| formula | symmetry | theory | result | expt. |
|---|---|---|---|---|
| InBr | #63 | revTPSS | V/N 31.1 Å^3/atom | volume 32.67 Å³/atom (diffraction) |
| olivine LiMnPO4 | - | PBEsol | optical dielectric constant 3.41 | - |